| Crystal | Space group | System | Functional | Result | experiment |
|---|---|---|---|---|---|
| cubic Pt | Fm-3m | +2% uniaxial strain along [001] | DFT-PBEsol | DOS near EF (about ±0.2 eV) 1.780 states/eV per atom; average electron speed at the Fermi level 4.318 10⁵ m/s; isotropically averaged Drude plasma energy 8.858 eV; Drude plasma frequency for light polarized in the basal plane 8.876 eV; bare c-axis plasma frequency ωp,c 8.823 eV; bulk resistivity × MFP, directional mean 3.472 10⁻¹⁶ Ω m² | unstrained Pt (Fm-3m): plasma energy 5.15 eV (Drude fit by eye to infrared optical constants); unstrained Pt (fcc, Fm-3m): plasma energy 5.15 eV (optical) |
| LaFeMnSi2 | I-4m2 | - | DFT-HSE06 | DOS near EF (about ±0.2 eV) 0.314 states/eV per atom; spin polarization ratio near the Fermi energy -41.04 %; largest atomic spin magnetic moment 4.071 μ_B | - |
| CuSn | P21/m | - | BEEF-vdW | DOS near EF (about ±0.2 eV) 0.384 states/eV per atom; average electron speed at the Fermi level 10.03 10⁵ m/s | - |
| orthorhombic Mg4YSc3Ir2 | Amm2 | -2.25% biaxial strain in the (010) plane, other dimensions held | DFT-r2SCAN | DOS near EF (about ±0.2 eV) 0.421 states/eV per atom; E(ε) − E(0) 8.648 meV per atom; mean biaxial stress (tension positive) -3.144 GPa | - |